Computed values

tetragonal beryllium mercury sulfide BeHgS2 (I-42d) by r²SCAN => theoretical density 5.893 g/cm^3, average nearest-neighbor distance 2.235 angstrom, unit-cell edge length a 5.487 angstrom, c 10.25 angstrom, minimum nearest-neighbour distance for Hg 2.564 angstrom
trigonal MoZr3STe7 (P3m1) by rVV10 => bulk modulus K 32 GPa
orthorhombic InAl2NAs2 (Imm2), ε_biax = -2.25% in the (100) plane, all other strains zero by r²SCAN => lowest optical-branch frequency at the BZ center (negative for an imaginary mode) 102.7 1/cm
cubic TiCr2 intermetallic (Fd-3m) by TM => mean density of states in a window of roughly ±0.2 eV centred on E_F 0.525 states/eV per atom
monoclinic indium gallium aluminum antimonide InGa2AlSb4 (Cm) by r²SCAN => mean bond length between the Sb site and its 4 nearest neighbours 2.707 angstrom
CaSn5Te6 (C2/m) by r²SCAN => V/N 32.6 Å³/atom
tetragonal beryllium gallium aluminum telluride BeGaAlTe4 (I-4), ε_biax = +1.6% in the (001) plane, all other strains zero by PBEsol => ΔE vs. the undeformed cell 3.336 meV/atom, direction-averaged in-plane stress σ_ip (positive for tension) 1.315 GPa
PdNiCu4 (P4/mmm) by HSE06 => enthalpy of formation -0.01 eV/atom
orthorhombic Pd3Sn intermetallic (Pmmn) by r²SCAN => V/N 16.0 Å³/atom [experiment: Pd3Sn (Pm-3m): volume 15.61 Å³/atom (diffraction)]
L12 TiPt3 (Pm-3m), +2% axial strain along [111] at fixed cross-section by r²SCAN (remark: without LO-TO splitting) => highest phonon wavenumber at q = 0 (without LO–TO splitting) 171 1/cm
monoclinic Zn2SnSe3S (Cm) by SG4 => hole conductivity effective mass (directional harmonic mean) 0.289 m_e, Zn2SnSe4–Zn2SnS4 mixing energy (I-42m endmembers as reference) 2.672 meV/atom
trigonal cesium yttrium mercury bromide CsYHgBr6 (P312), under 1 GPa pressure by PBEsol => V/N 36.2 Å³/atom